TiPbO₃ (R3m, #160), +1% uniaxial strain along [0001] / PBE / cell volume per atom 13.0 A^3/atom; vs experimental value: unstrained TiPbO3 (P4mm): volume = 12.63 Å³/atom (diffraction)
Co₉FeMn₂ (P4/mmm, #123) / SevenNet-0 (machine-learned potential) / cell volume per atom 10.8 A^3/atom